{"formula": "antifluorite Be₂C", "case": "biaxially strained by +1.6% in the (001) plane", "xc": "PBEsol", "bulk modulus K [GPa]": 186}
{"formula": "hexagonal La2O2S", "sg": "P-3m1", "case": "at 8 GPa", "xc": "PBE", "V/N [Å³ per atom]": 18.8, "experiment": "La2O2S (P-3m1) at ambient pressure: volume 19.70 Å³/atom (diffraction)"}
{"formula": "CsAu", "sg": "Pm-3m", "case": "-1% biaxial strain in the (001) plane", "xc": "PBEsol+D3(BJ)", "V/N [Å³ per atom]": 32.8, "experiment": "unstrained CsAu (Pm-3m): volume 38.60 Å³/atom (293 K, diffraction)"}
{"formula": "CsCl-type RbBr", "sg": "Pm3̄m", "xc": "PET-OMAD-S (machine-learned potential)", "V/N [Å³ per atom]": 33.8, "experiment": "RbBr (Fm-3m): volume 40.65 Å³/atom (diffraction)"}